r2SCAN+SOC gives 9R-BaRuO3 [R-3m, #166] a V/N of 14 A^3/atom. Experimentally, it has a volume of 13.78 Å³/atom (diffraction).

DFT-PBEsol gives BaCuGa3 [I4mm, #107] (lattice parameters set to BaCuSn3 values) a ρ_0λ along c of 20.07 10⁻¹⁶ Ω m².